Computed values

HISS gives tetragonal BiOCl in P4/nmm (on the r2SCAN+rVV10 structure) a calculated Eg of 4.09 eV. When it is measured, the band gap is 3.21 eV (undoped).
optB86b-vdW gives InTe in Fm-3m an enthalpy of formation of -0.30 eV per atom. Experimentally, InTe (I4/mcm) has a formation enthalpy of -17.2 kcal/mol (298 K).
DFT-PBE gives H2O7Ti3 in C2/m an enthalpy of formation of -2.48 eV per atom.
DFT-r2SCAN predicts that body-centered cubic Ag3O4P has an enthalpy of formation of -1.23 eV per atom. When it is measured, the formation enthalpy is -1005 kJ/mol (298 K).
MS2 predicts that theta-Al13Fe4 has a lattice constant a of 15.295 angstrom, a b of 8.009 angstrom, a c lattice constant of 12.318 angstrom and a β of 107.81 °. In the lab, it shows a = 15.495, b = 8.084, c = 12.491 Å (monoclinic, powder XRD, on the paper's own axes).
rev-vdW-DF2 predicts that GdRh2Si2 in I4/mmm (remark: in its own antiferromagnetic order) has a magnetic moment per atom of 0.00 μB per atom.
r2SCAN+D3 predicts that O3Pb2 in P2_1/c has a lattice constant a of 7.565 angstrom, a b of 5.652 angstrom, a c lattice constant of 7.834 angstrom and a β of 113.10 °.
DFT-HSE06 predicts that Al2Co3O12Si3 garnet has a bulk modulus of 181 GPa.
optB88-vdW predicts that Lu2O3 in Ia-3 has a lattice constant a of 10.419 angstrom. Experiment gives it a = 10.39 Å (D5_3 (bixbyite type), diffraction).
HSE06+D3 predicts that Na2IrO3 in C2/m has a calculated Eg of 1.10 eV. Measurements on Na2IrO3 (C2/m) find a band gap of 0.42 eV (Mott gap, approximate).
r2SCAN+D4 gives FeBr2 in P-3m1 a lattice constant a of 3.744 angstrom and a c lattice constant of 6.255 angstrom. Experimentally, it has a = 3.75, c = 6.18 Å (CdI2 type (C6)).
SCAN predicts that Ba in Im-3m has an average volume per atom of 64.6 Å³/atom. In experiments on it, the volume is 63.44 Å³/atom (300 K, diffraction).
vdW-DF2 predicts that L12 PdCu3 in Pm-3m has an average volume per atom of 14.3 Å³/atom. As measured, it has a volume of 12.56 Å³/atom (diffraction).
G0W0 from r2SCAN gives BeAl2O4 in Pnma (on the r2SCAN structure) a calculated Eg of 9.98 eV. In experiments on BeAl2O4 (Pnma), the band gap is 9.0 eV (chrysoberyl, single crystal).
B3LYP predicts that kesterite Cu2S4SnZn has a lattice constant a of 5.545 angstrom and a c lattice constant of 11.049 angstrom. As measured, it has a = 5.434, c = 10.838 Å (single crystal, off-stoichiometric, Cu/(Zn+Sn)=0.99, Zn/Sn=0.90).
DFT (LDA) gives bismuthinite (Bi2S3) in Pnma an ion-clamped dielectric constant of 16.5. Experiment gives it an electronic permittivity of 10.9 (orthorhombic).
DFT-PBEsol predicts that triclinic Ag2Mo2O7 has a lattice constant a of 6.043 angstrom, a b of 7.510 angstrom, a c lattice constant of 7.572 angstrom, an interaxial angle alpha of 112.09 °, a β of 92.03 ° and a unit-cell parameter γ of 113.02 °. Experimentally, it has a = 6.097, b = 7.507, c = 7.678 Å (295 K, powder XRD, on the paper's own axes).
DFT-r2SCAN gives chalcopyrite CuGaSe2 in I-42d a calculated minimum direct band gap of 0.54 eV. In experiments on it, the band gap is 1.68 eV (bulk).
r2SCAN+D4 predicts that tetragonal F2HK has an enthalpy of formation of -2.45 eV per atom. In the lab, it shows a formation enthalpy of -920.1 kJ/mol, or -2.384 eV/atom (tetragonal, 298 K).
r2SCAN+D3 gives spinel ZnCr2S4 in Fd-3m (remark: D3 may have made this false) a calculated Eg of 0.90 eV.
MS2 gives PRe2 in Pnma a bulk modulus of 327 GPa. Experimentally, it has a bulk modulus of 304 GPa (powder).
DFT-PBEsol predicts that Pb3Zr5 in P6_3/mcm has an average volume per atom of 22.9 Å³/atom. In experiments on it, the volume is 23.04 Å³/atom (diffraction).
DFT-PBEsol gives Ba3Se9Ta2 in P2_1/c a calculated Eg of 1.08 eV. Measurements on it find a band gap of 1.6 eV (monoclinic Ba3TM2Se9 type, powder, 298 K, UV-vis diffuse reflectance).
QSGW gives baddeleyite-type HfO2 (based on the r2SCAN crystal structure) a calculated minimum direct band gap of 7.49 eV. Experimentally, it has a smallest direct gap of 5.61 eV (monoclinic, powder, 300 K, diffuse reflectance).